Compound & Symmetry & System & Functional & Remark & Result & experiment \\
\hline
Pb2CdSe2Te & P-3m1 & - & r2SCAN meta-GGA & doubtful & electron effective mass 0.22 m0 & - \\
In2Te5(I) & Cc & - & r²SCAN+D3(BJ) & - & average volume per atom 35.2 Å³ per atom & In2Te5 (C2/c): volume = 35.19 Å³/atom (diffraction) \\
monoclinic InScY$_{4}$N$_{6}$ & Pm & - & HSE06 hybrid DFT & - & average volume per atom 13.7 Å³ per atom & - \\
Zr2TiPd3Zn6 & Imm2 & - & r²SCAN+D3(BJ) & - & formation energy from the elements -0.48 eV atom⁻¹ & - \\
Mn & R-3m & at 5 GPa & r2SCAN meta-GGA & - & volume change -1.550 % & - \\
rhombohedral InAuO$_{2}$ & R$\bar{3}$m & - & BEEF-vdW & - & average DOS within approximately ±0.2 eV of the Fermi level 0.209 states/eV per atom; mean magnitude of the group velocity on the Fermi surface 1.717 10⁵ m/s & - \\
Ru4RhAg & P-6m2 & - & r2SCAN meta-GGA & - & ρ(300 K) 15.1 μΩ cm & - \\
tetragonal Al$_{3}$W & P4/mmm & - & GGA-PBEsol & - & average volume per atom 15.6 Å³ per atom & - \\
orthorhombic InTlLa$_{3}$ & Imm2 & - & mBEEF & - & average volume per atom 32.1 Å³ per atom & - \\
BaZrN2 & P4/nmm & - & r2SCAN meta-GGA & - & calculated lowest direct bandgap 1.457 eV & smallest direct gap = 1.99 eV (298 K, diffuse reflectance) \\
α-tantalum hemicarbide & - & (11$\bar{2}$0) in-plane biaxial strain of +1.6%, no out-of-plane cell relaxation & SCAN+rVV10 & doubtful & mean magnitude of the group velocity on the Fermi surface 4.289 10⁵ m/s & - \\
monoclinic Zn$_{2}$Be$_{2}$TeSe$_{3}$ & C2 & - & PET-MAD-S 1.6 (machine-learned potential) & - & aggregate shear-wave velocity V$_{S}$ 2.752 km s⁻¹; Debye temperature from elastic constants 329.1 K & - \\
monoclinic ordered Sn$_{0.4}$Si$_{0.2}$Ge$_{0.4}$ & Cm & - & r2SCAN meta-GGA & - & calculated energy band gap 0.00 eV & - \\
rhombohedral Al$_{3}$AuMg$_{2}$ & R$\bar{3}$m & - & r2SCAN meta-GGA & doubtful & ρλ along the c-axis 12.07 10⁻¹⁶ Ω m² & - \\
monoclinic Ir$_{7}$NiTa$_{4}$ & C2/m & (001) in-plane biaxial strain of +2%, no out-of-plane cell relaxation & r²SCAN+rVV10+SOC & - & average DOS within approximately ±0.4 eV of the Fermi level 0.550 states/eV per atom; E$_{strain}$ 26.01 meV/atom; mean biaxial stress (tension positive) 13.35 GPa & - \\
rhombohedral BiVSr$_{3}$O$_{8}$ & R3m & - & TM & - & electron effective mass 0.33 m0 & - \\